GGA-PBE gives trigonal B2GaN2P in P3m1, No. 156 a cell volume per atom of 10.0 Å³ per atom. GGA-PBE predicts that orthorhombic In3Pt3Sn2 in Pmm2, No. 25 (+1% biaxial strain in the (100) plane) (remark: doubtful) has a DOS within ~0.2 eV of EF of 0.407 states/eV per atom. GGA-PBEsol predicts that tetragonal AlGaN2 in P4/mmm, No. 123 has a calculated band gap of 1.07 eV. PET-OMat-S (machine-learned potential) gives YAlBN3 in P3m1 a cell volume per atom of 11.5 Å³ per atom. SevenNet-0 (machine-learned potential) gives hexagonal Mg2Ni (at 10 GPa) a cell volume per atom of 15.4 Å³ per atom. Measurements on Mg2Ni (P6222) at ambient pressure find a volume of 17.25 Å³/atom (diffraction). MACE-MPA-0 (machine-learned potential) predicts that monoclinic AlGaO8Sc2Si in Cm, No. 8 has a formation energy from the elements of -2.92 eV per atom. revPBE predicts that tetragonal AsIn2Mg4Sb in P4/mmm, No. 123 (remark: doubtful) has a DOS within ~0.2 eV of EF of 0.450 states/eV per atom. r²SCAN gives monoclinic GaIn4PSb4 in Cm, No. 8 (-1% biaxial strain in the (010) plane) a calculated lowest direct bandgap of 0.219 eV. PET-MAD-S 1.6+D3(BJ) (machine-learned potential) predicts that rock-salt BaO in Fm-3m, No. 225 (remark: without LO-TO splitting) has a highest optical phonon frequency at Γ of 125 cm^-1. Experimentally, it has a highest zone-centre phonon of 146 cm⁻¹ (infrared TO mode). LDA gives GeSiN2O in Cm (+3% uniaxial strain along [010]) a conduction-band effective mass of 0.58 m0. r²SCAN gives B2 AgGd in Pm-3m, No. 221 a net magnetization of 3.79 Bohr magnetons per atom. PBE0@PBE gives SiGeO4 in Cmmm a calculated band gap of 6.13 eV. PBE+D3(BJ) gives half-Heusler MgAuSn in F-43m a DOS within ~0.2 eV of EF of 0.325 states/eV per atom, an average band velocity magnitude at EF of 10.58 10⁵ m/s, a Hill-averaged shear modulus GH of 23.08 GPa, a Young's modulus (Voigt–Reuss–Hill average) of 62.69 GPa, an elastic stiffness constant C11 of 106.8 GPa and an elastic stiffness constant C12 of 57.19 GPa. GGA-PBE gives cubic Al4As3Sb in P-43m, No. 215 (-0.75% biaxial strain in the (001) plane) (remark: without LO-TO splitting) a highest optical phonon frequency at Γ of 378 cm^-1. LDA predicts that monoclinic OPb6S5 in C2/m, No. 12 (remark: doubtful: the gap is so narrow that the bands may be crossed or inverted) has a calculated lowest direct bandgap of 0.123 eV. r2SCAN+rVV10 gives monoclinic SSe3W2 in Cm, No. 8 (+2.4% biaxial strain in the (001) plane) an energy relative to the unstrained structure of 17.32 meV/atom and an average in-plane stress (tensile positive) of 5.606 GPa.